Calculated properties

When a 2D sheet of VTeSe4 (P-1, #2) (1L) is calculated with HSE06+D3(BJ), the calculated band gap is 0.37 eV. We ran HSE12s on VAu8 (001) (I4/mmm, #139) (8.0 Å slab) (remark: not the ground state) and found that its calculated band gap is 0.00 eV. We ran HSE on Rh6CuAl5 (010) (Cmmm, #65) (18.8 Å slab) and found that its calculated band gap is 0.00 eV. When LaAu2AgAl2 (11-20) (P-3m1, #164) (11.0 Å slab) is calculated with r2SCAN+SOC, the calculated band gap is 0.00 eV. When In2Ga2BNP4 (Cm, #8) is calculated with GGA-PBEsol, the calculated band gap is 0.00 eV. We ran HSEsol+SOC on BaO3 (010) (Aea2, #41) (7.1 Å slab) and found that its calculated band gap is 4.41 eV. We ran HISS on ScRuNiZn (110) (F-43m, #216) (8.6 Å slab) and found that its calculated band gap is 0.00 eV. When ordered Zr0.75Ti0.25FeH (Fmm2, #42) is calculated with PBEsol+DMFT, the calculated band gap is 0.00 eV. When Co2PtPd (P4/mmm, #123) is calculated with r²SCAN, the calculated band gap is 0.00 eV. When the (101) surface of Ti3IrCo2 (P4/mmm) (8.4 Å film) is calculated with GGA-PBEsol, the calculated band gap is 0.00 eV. When CeY3Rh4P4 (C2) is calculated with HISS, the calculated band gap is 0.00 eV. When GaAl3N3As (P3m1) is calculated with HSE, the calculated band gap is 0.00 eV. When ordered Sr0.5Ca0.5CuP (11-20) (P-3m1, #164) (6.0 Å slab) is calculated with HISS, the calculated band gap is 1.38 eV. We ran GGA-PBEsol on La4YGa5 (101) (P4/mmm, #123) (10.8 Å slab) and found that its calculated band gap is 0.00 eV. When ScPt4In3 (C2/m) is calculated with GGA-PBEsol, the calculated band gap is 0.00 eV. We ran evGW@r2SCAN on magnesium monosulfide (Cmc2_1, #36) and found that its calculated band gap is 5.75 eV. When the (10-11) surface of Sc4Co2Cu (R-3m) (11.2 Å film) is calculated with GGA-PBEsol, the calculated band gap is 0.00 eV. We ran HISS+SOC on Y2Sb (100) (I4/mmm, #139) (8.7 Å slab) and found that its calculated band gap is 0.00 eV. When Sr6Rh2Ag (11-20) (P-31m, #162) (14.7 Å slab) is calculated with r²SCAN, the calculated band gap is 0.00 eV. When Pb4CdTe5 (100) (C2/m, #12) (15.4 Å slab) is calculated with vdW-DF, the calculated band gap is 0.65 eV. We ran BEEF-vdW on SrZn3 (100) (C2/m, #12) (15.2 Å slab) and found that its calculated band gap is 0.00 eV. When RhCoCuAl3 (010) (Amm2, #38) (10.4 Å slab) is calculated with HSE, the calculated band gap is 0.00 eV. We ran DFT-LDA on KScSe2 (R-3m, #166) and found that its calculated band gap is 1.23 eV. We ran r2SCAN+D3(BJ) on silver(II) trifluoromethanesulfonate (P-1, #2) and found that its calculated band gap is 0.00 eV. When Ge7Sb (R3m, #160) is calculated with HSE (remark: doubtful), the calculated band gap is 0.00 eV. When LiMnIrO6 (P312, #149) is calculated with HSE, the calculated band gap is 0.00 eV. We ran vdW-DF-cx on CaAuIn2 (010) (Cmcm, #63) (10.8 Å slab) and found that its calculated band gap is 0.00 eV. Experimentally, bulk CaAuIn2 (Cmcm) has a band gap of 0 eV (metallic, no gap). When Cs2Zn2STe2 (C2/m) is calculated with r2SCAN+rVV10+SOC, the calculated band gap is 1.69 eV. When the (110) surface of InGaAs2 (I-42d) (12.5 Å film) is calculated with HSE, the calculated band gap is 1.41 eV. In experiments on bulk Ga0.5In0.5As (alloy, F-43m), the band gap is 0.75 eV. We ran HISS on Zr2Ni4GaSb (C2/m) and found that its calculated band gap is 0.00 eV. When a (100)-oriented slab of CaRuCuSi2 (thickness ≈ 8 Å, La substituted for the outermost Ca) is calculated with HSE, the calculated band gap is 0.00 eV. When Ga3Al2N2P3 (010) (Cm, #8) (7.1 Å slab) is calculated with HISS, the calculated band gap is 2.81 eV.